Calculated properties

According to PBEsol, a Pd-for-Ni substitution in FePtNi2 (Cmmm) (12.5% Pd substitution) has a lattice parameter a of 5.151 Å, a b of 7.256 Å, a c-axis length of 2.633 Å, an average nearest-neighbor distance at the 12-coordinate dopant site of 2.629 Å and an atomic volume change ΔΩ/Ω0 of 2.436 %.
At the LDA level, Ge7Si (R3) shows a lattice parameter a of 9.667 Å and a c-axis length of 5.937 Å.
At the PBEsol level, a Sn-for-Al substitution in La3AlC (Pm-3m) (site fraction 1/8) shows a lattice parameter a of 5.134 Å, an average nearest-neighbor distance at the 12-coordinate dopant site of 3.647 Å and an atomic volume change ΔΩ/Ω0 of 0.149 %.
At the PBE level, Sn substituting for Al (12-fold site) in Ti6Pt7Al16 (Fm-3m) (1 in 16) shows a lattice parameter a of 12.31 Å, an average nearest-neighbor distance at the 12-coordinate dopant site of 2.891 Å and an atomic volume change ΔΩ/Ω0 of 1.932 %.
At the PBEsol level, a Mn-for-Nb substitution in NbCoCu (Imma) (12.5% Mn substitution) shows a lattice parameter a of 4.675 Å, a b of 4.818 Å, a c-axis length of 6.722 Å, an average nearest-neighbor distance at the 16-coordinate dopant site of 2.791 Å and an atomic volume change ΔΩ/Ω0 of -1.063 %.
According to r²SCAN, BaSnZr2O6 (Pmm2) has a lattice parameter a of 4.173 Å, a b of 8.358 Å, a c-axis length of 4.236 Å, a crystal density of 6.007 g/cm^3, an average nearest-neighbor distance ⟨dNN⟩ of 2.158 Å and an average nearest-neighbor distance around Sn (CN = 4) of 2.357 Å.
According to PBEsol, TaNbAsP (Imm2) has a lattice parameter a of 3.359 Å, a b of 3.389 Å and a c-axis length of 11.46 Å.
At the PBE level, ZrTi2N3 (I4/mmm) shows a lattice parameter a of 3.108 Å and a c-axis length of 13.14 Å.
According to rev-vdW-DF2, SiWO4 (P-4m2) has a lattice parameter a of 2.947 Å, a c-axis length of 8.444 Å, a crystal density of 6.247 g/cm^3, an average nearest-neighbor distance ⟨dNN⟩ of 1.795 Å and an average nearest-neighbor distance around W (CN = 4) of 1.918 Å.
According to r²SCAN, In5GaAl2N8 (Cm) has a lattice parameter a of 22.66 Å, a b of 3.372 Å, a c-axis length of 5.904 Å and a ∠(a, c) of the conventional cell of 104.6 °.
At the PBE level, Zn2SSe (P-4m2) shows a lattice parameter a of 3.955 Å and a c-axis length of 5.594 Å.
According to PBE, zinc blende indium(III) antimonide (F-43m) has a lattice parameter a of 6.636 Å. As measured, InSb (F-43m) has a = 6.48 Å (cubic).
According to PBE+D3(BJ), Sn2S3Se (Cm) has a lattice parameter a of 13.36 Å, a b of 3.713 Å, a c-axis length of 6.422 Å, a crystal density of 4.899 g/cm^3, an average nearest-neighbor distance ⟨dNN⟩ of 2.606 Å and a ∠(a, c) of the conventional cell of 118.6 °.
At the rev-vdW-DF2 level, a Br-for-Se substitution (next to 2 Pt and 1 Se) in PtPdSe2S2 (P-1) (25% Br substitution) shows a lattice parameter a of 5.546 Å, a b of 5.705 Å, a c-axis length of 8.185 Å, an average nearest-neighbor distance at the 3-coordinate dopant site of 2.738 Å and an atomic volume change ΔΩ/Ω0 of 1.494 %.
At the LDA level, Ga2Al2P3Sb (R3m) shows a lattice parameter a of 3.947 Å and a c-axis length of 38.85 Å.
At the PBE level, Cu2InGaS4 (I-4) shows a lattice parameter a of 5.486 Å and a c-axis length of 10.97 Å.
According to PBE+D3(BJ), a Ga-for-Zn substitution in MgZnCl4 (C2/m) (25% Ga substitution) has a lattice parameter a of 11.89 Å, a b of 3.611 Å, a c-axis length of 6.252 Å, an average nearest-neighbor distance at the 6-coordinate dopant site of 2.593 Å and an atomic volume change ΔΩ/Ω0 of 1.794 %.
According to rev-vdW-DF2, Nb substituting for W in WMoS2Te2 (P3m1) (1 in 4) has a lattice parameter a of 3.373 Å, a c-axis length of 13.18 Å, an average nearest-neighbor distance at the 6-coordinate dopant site of 2.613 Å and an atomic volume change ΔΩ/Ω0 of 0.676 %.
According to PBE, an Ag-for-Al substitution in TaAlCSi (R3m) (14.3% Ag substitution) has a lattice parameter a of 3.080 Å, a c-axis length of 19.81 Å, an average nearest-neighbor distance at the 3-coordinate dopant site of 2.420 Å and an atomic volume change ΔΩ/Ω0 of 1.814 %.
According to PBEsol, a (0001) film of TaMo4 (around 14 Å thick, {111} surface in the parent cubic setting) has a lattice parameter a of 4.467 Å, an average nearest-neighbor distance ⟨dNN⟩ of 2.621 Å and a z_max − z_min of the atomic positions of 12.16 Å.
According to PBEsol, Hf substituting for Ti in rock-salt TiC (Fm-3m) (1 in 16) has a lattice parameter a of 4.317 Å, an average nearest-neighbor distance at the 6-coordinate dopant site of 2.207 Å and an atomic volume change ΔΩ/Ω0 of 1.616 %.
At the LDA level, a Sn-for-Al substitution (site 1 of 3) in CoAl6 (R-3m) (site fraction 1/24) shows a lattice parameter a of 2.825 Å, a c-axis length of 45.49 Å, an average nearest-neighbor distance at the 3-coordinate dopant site of 2.525 Å and an atomic volume change ΔΩ/Ω0 of 2.227 %.
According to PBE, Ga2Al2P3As (Amm2) has a lattice parameter a of 3.935 Å, a b of 7.871 Å, a c-axis length of 11.12 Å, a crystal density of 3.484 g/cm^3, an average nearest-neighbor distance ⟨dNN⟩ of 2.394 Å and an average nearest-neighbor distance around Ga (CN = 4) of 2.413 Å.
According to PBE, Ga substituting for Zn (9-fold site) in Zn5In (R32) (1 in 20) has a lattice parameter a of 4.618 Å, a c-axis length of 17.77 Å, an average nearest-neighbor distance at the 9-coordinate dopant site of 2.871 Å and an atomic volume change ΔΩ/Ω0 of 1.155 %.
According to PBE, BaCuP (P63/mmc) has a lattice parameter a of 4.221 Å and a c-axis length of 9.276 Å. Measurements on it find a = 4.239 Å (X-ray diffraction).
At the r²SCAN level, a Sn-for-As substitution (next to 4 Al) in InAlAsSb (P3m1) (11.1% Sn substitution) shows a lattice parameter a of 4.344 Å, a c-axis length of 21.43 Å, an average nearest-neighbor distance at the 4-coordinate dopant site of 2.684 Å and an atomic volume change ΔΩ/Ω0 of 1.030 %.
According to PBE, MgHfTa2O8 (C2) has a lattice parameter a of 6.805 Å, a b of 10.80 Å and a c-axis length of 4.947 Å.
According to PBEsol, MgSc2Ga2 (P4/mbm) has a lattice parameter a of 7.249 Å and a c-axis length of 3.704 Å. In experiments on it, a = 7.158, c = 3.917 Å (293 K, diffraction).
At the r²SCAN level, a Sb-for-Ge substitution in Bi2GeO5 (Cmc21) (site fraction 1/4) shows a lattice parameter a of 15.71 Å, a b of 5.550 Å, a c-axis length of 5.553 Å, an average nearest-neighbor distance at the 4-coordinate dopant site of 1.979 Å and an atomic volume change ΔΩ/Ω0 of 3.252 %.
At the PBEsol level, a Hf-for-Zr substitution in Zr2AlN (P63/mmc) (6.25% Hf substitution) shows a lattice parameter a of 3.218 Å, a c-axis length of 14.31 Å, an average nearest-neighbor distance at the 3-coordinate dopant site of 2.207 Å and an atomic volume change ΔΩ/Ω0 of -0.372 %.
At the PBEsol level, Fe substituting for Ni in Sr2NiMoO6 (I4/m) (1 in 4) shows a lattice parameter a of 5.497 Å, a c-axis length of 7.893 Å, an average nearest-neighbor distance at the 6-coordinate dopant site of 2.012 Å and an atomic volume change ΔΩ/Ω0 of 0.555 %.
At the PBEsol level, FePtGa2 (P4/mmm) shows a lattice parameter a of 2.986 Å, a c-axis length of 5.892 Å, a crystal density of 12.34 g/cm^3, an average nearest-neighbor distance ⟨dNN⟩ of 2.536 Å and a minimum atomic pair distance r_min of 2.493 Å.